Calculated properties

HSE06 run on rhombohedral zinc gallium bismuth oxide (Zn2GaBiO6) (R3, rhombohedral) finished: volume per atom = 11.0 Å³/atom
PBEsol run on orthorhombic ordered Mg0.5Hg0.5SiAs2 (Aem2, orthorhombic) (remark: doubtful: the gap is so narrow that the bands may be crossed or inverted) finished: calculated band gap = 0.10 eV
HSE06+D3 run on rhombohedral COSe (R3m, rhombohedral), +1.5% biaxial strain in the (10-10) plane finished: min. optical phonon freq. at Γ (imag. as negative) = 72.05 cm⁻¹
rev-vdW-DF2 run on Zr3HfO8 (Pmm2) (remark: doubtful) finished: orientationally averaged effective hole mass (harmonic average) = 1.673 m₀
SevenNet-l3i5 (machine-learned potential) run on tetragonal ordered HgSe0.25S0.25Te0.5 (I-4, tetragonal) finished: B_0 = 39 GPa
BEEF-vdW run on TlSe-type indium monotelluride, -0.8% biaxial strain in the (100) plane finished: volume per atom = 35.0 Å³/atom [experimental value: unstrained InTe (Fm-3m): volume = 29.22 Å³/atom (diffraction)]
PBEsol+DMFT run on tetragonal KV2S2O (P4/mmm, tetragonal), +0.8% biaxial strain in the (001) plane finished: maximum PM-phase persistent d-shell moment = 2.019 Bohr magnetons, maximum equal-time d-shell moment = 2.426 Bohr magnetons
PBEsol run on HfZr4Hg (P4/mmm) finished: min. optical phonon freq. at Γ (imag. as negative) = 44.92 cm⁻¹
r2SCAN+rVV10 run on rhombohedral Sn2GeS6 (R-3, rhombohedral), at 3 GPa finished: volume per atom = 20.3 Å³/atom
r2SCAN+SOC run on tetragonal intermetallic BaZnCd6 (P4/mmm, tetragonal), -1% biaxial strain in the (110) plane finished: calculated band gap = 0.00 eV
r2SCAN run on Mg3FeO4 (Cmmm) (remark: not the ground state) finished: net magnetization = 0.00 μ_B/atom
rVV10 run on URh2Ge2 (I4/mmm) finished: volume per atom = 18.2 Å³/atom
mBEEF run on Li3Ag2Cu (Amm2), -3% biaxial strain in the (001) plane finished: DOS within ~0.2 eV of E_F = 0.305 states/eV per atom
PET-OMat-S (machine-learned potential) run on orthorhombic ordered Ta0.6Nb0.4C (Immm, orthorhombic) finished: min. optical phonon freq. at Γ (imag. as negative) = 87.05 cm⁻¹
rVV10 run on orthorhombic magnesium chromium iron boride (MgCrFe2B4) (Pmmm, orthorhombic) finished: ΔH_f = -0.27 eV per atom
HSE06 run on trigonal ordered TaReS0.5Te3.5 (P3m1, trigonal) finished: DOS within ~0.4 eV of E_F = 0.323 states/eV per atom, near-E_F spin polarization = 23.50 %, maximum site-projected spin moment = 0.964 Bohr magnetons
HSE06 run on rhombohedral lutetium hafnium nitride (LuHfN2) (R-3m, rhombohedral) finished: calculated band gap = 0.00 eV
HSE06+BSE run on monoclinic thallium titanium oxide (Tl2Ti2O7) (C2/m, monoclinic), on the lattice of In2Ti2O7 finished: refractive index at λ = 589 nm from the Bethe–Salpeter equation = 2.305
PBEsol+SOC run on tetragonal cobalt copper oxide (CoCuO4) (I41md, tetragonal) finished: calculated band gap = 0.00 eV
AM05 run on tetragonal hafnium boride (Hf3B2) (P4/mbm, tetragonal) (remark: doubtful: it includes the strain energy of another functional's geometry) finished: ΔH_f = -0.52 eV per atom
r2SCAN run on trigonal rubidium magnesium iridium chloride (RbMgIrCl6) (P312, trigonal) (remark: without LO-TO splitting) finished: highest phonon wavenumber at q = 0 (without LO–TO splitting) = 326 cm⁻¹
GAM run on monoclinic Ti3Si5Ge (C2, monoclinic), -2.25% uniaxial strain along [100] finished: DOS within ~0.2 eV of E_F = 0.401 states/eV per atom
HSE06+D3(BJ) run on triclinic C8H10ClN3O (P-1, triclinic) finished: calculated lowest direct bandgap = 3.803 eV
HSE06+D3(BJ) run on monoclinic ordered TaSe0.25S2.75 (Pm, monoclinic), -2% biaxial strain in the (010) plane finished: calculated lowest direct bandgap = 0.787 eV